{"compound": "alpha-CO", "space_group": "P213", "system": "at 1.5 GPa", "method": "LDA", "remark": "without LO-TO splitting", "highest-frequency Γ mode without LO–TO splitting [cm-1]": 2212, "experiment": "CO (P213) at ambient pressure: highest zone-centre phonon 2139 cm⁻¹ (Raman scattering)"}